{"compound": "ordered Mg0.5Zn0.5Te", "space_group": "P3m1", "method": "PBEsol+SOC", "calculated bandgap [eV]": 0.95}
{"compound": "ordered Mg0.75Zn0.25O", "space_group": "P4/mmm", "method": "DFT (LDA)", "calculated bandgap [eV]": 2.63}
{"compound": "La4CuIn3", "space_group": "Pmm2", "system": "+0.5% uniaxial strain along [010]", "method": "DFT (r2SCAN)", "calculated bandgap [eV]": 0.00}
{"compound": "Mn2 Sb2 Yb1", "space_group": "P-3m1", "observed": "band gap 0.4 eV (single crystal, thermal activation of resistance)", "method": "hybrid DFT (HSE06)", "remark": "not the ground state", "calculated bandgap [eV]": 0.00}